How well do first-principles methods describe LiZn (Fd-3m)?

Lattice constant a
- calculated, DFT-LDA: 5.946 Å
- lab: 6.22 Å (δ'', cF16)

Volume
- calculated, DFT-LDA: 13.14 Å³/atom
- calculated, DFT (PBE): 14.65 Å³/atom
- calculated, PET-OMAD-S (machine-learned potential): 13.87 Å³/atom
- calculated, PET-OMat-S (machine-learned potential): 14.58 Å³/atom
- calculated, r2SCAN meta-GGA: 14.2 Å³/atom
- lab: 15.14 Å³/atom (diffraction)